DFT results

PW91 predicts that rock-salt yttrium antimonide (space group Fm-3m, cubic) (P = 4.5 GPa) has a mean atomic volume of 28.0 Å3/atom. Experiment gives YSb (Fm-3m) at ambient pressure a volume of 29.28 Å³/atom (diffraction). DFT (PBEsol) gives delta-molybdenum mononitride (space group P63mc, hexagonal) (-1% biaxial strain parallel to (0001)) a mean atomic volume of 9.7 Å3/atom. Measurements on unstrained MoN (P63mc) find a volume of 10.01 Å³/atom (diffraction). DFT (PBEsol) predicts that BFO (BiFeO3) (space group R3m, rhombohedral) has a mean atomic volume of 11.7 Å3/atom. In the lab, BiFeO3 (R3c) shows a volume of 12.47 Å³/atom (295 K, diffraction). DFT (PBE) predicts that ordered Ga0.75Al0.25P (space group R3m, rhombohedral) (P = 1.5 GPa) has a mean atomic volume of 20.5 Å3/atom. r2SCAN+D3(BJ)-ATM predicts that ordered Mg0.5Zn0.5O (space group C2/m, monoclinic) has a mean atomic volume of 9.4 Å3/atom. PET-OMat-S (machine-learned potential) gives Al1 In1 Mn1 (space group Fmmm, orthorhombic) (-1.6% biaxial strain parallel to (010)) a mean atomic volume of 17.9 Å3/atom. DFT (PBEsol) gives As8 Mg3 Si4 Zn1 (space group P1, triclinic) a mean atomic volume of 23.0 Å3/atom. MACE-MPA-0 (machine-learned potential) gives wurtzite zinc telluride a mean atomic volume of 29.9 Å3/atom. When it is measured, the volume is 27.59 Å³/atom (diffraction). DFT (PBE) gives WZ indium(III) arsenide a mean atomic volume of 29.4 Å3/atom. Measurements on InAs (F-43m) find a volume of 27.79 Å³/atom (diffraction). MACE-MPA-0 (machine-learned potential) predicts that PbHgTe2 (space group R-3m) has a mean atomic volume of 32.0 Å3/atom. GFN1-xTB (tight binding) predicts that Cu4OCl2 (space group I4/mmm) (at 6 GPa) (remark: doubtful: it relaxed to a cell whose proportions differ from the given one's by over 8%) has a mean atomic volume of 14.4 Å3/atom. optB86b-vdW predicts that PdPb2 (space group I4/mcm) has a mean atomic volume of 23.5 Å3/atom. Experimentally, PdPb2 (I4/mcm) has a volume of 22.95 Å³/atom (diffraction). SevenNet-0 (machine-learned potential) gives Al3 C5 Hf3 (space group P63/mmc, hexagonal) a mean atomic volume of 12.0 Å3/atom. CHGNet 0.3.0 (machine-learned potential) predicts that Bi1 La2 O6 Ti1 (space group P4/mmm, tetragonal) (P = 8 GPa) has a mean atomic volume of 14.4 Å3/atom. MACE-MPA-0 (machine-learned potential) predicts that Pb2ZrTiO6 (space group R3m) has a mean atomic volume of 14.1 Å3/atom. rigid-ion Morse (force field) gives Mg3ZnO4 (space group R-3m) (-1.5% biaxial strain in the (10-10) plane) a mean atomic volume of 9.2 Å3/atom. PET-OMat-S (machine-learned potential) gives Cd2 Hg3 Mg1 Se6 (space group P3m1, trigonal) (under uniaxial strain of +1% in the [1-100] direction) a mean atomic volume of 29.9 Å3/atom. PBE+U predicts that F6 Hg1 Mn3 O1 (space group P63mc, hexagonal) has a mean atomic volume of 12.9 Å3/atom. DFT (PBEsol) predicts that C2 Cs1 Lu1 O6 (space group C2/c, monoclinic) (under uniaxial strain of +1% in the [100] direction) has a mean atomic volume of 15.1 Å3/atom. DFT (PBE) gives Co3 Fe4 Mn1 (space group Cmm2, orthorhombic) (-0.75% biaxial strain parallel to (001)) a mean atomic volume of 11.3 Å3/atom. PET-OMat-S (machine-learned potential) predicts that InGaAlAs3 (space group Imm2) (-1.5% uniaxial strain along [010]) has a mean atomic volume of 25.3 Å3/atom. DFT (PBEsol) predicts that rock-salt YN (space group Fm-3m) has a mean atomic volume of 14.2 Å3/atom. As measured, YN (Fm-3m) has a volume of 14.50 Å³/atom (diffraction). PET-OMat-S (machine-learned potential) predicts that Ru2Rh (space group C2/c) has a mean atomic volume of 13.8 Å3/atom. DFT (PBEsol) gives Cr2 Mn4 V1 W1 (space group R-3m, rhombohedral) a mean atomic volume of 11.5 Å3/atom.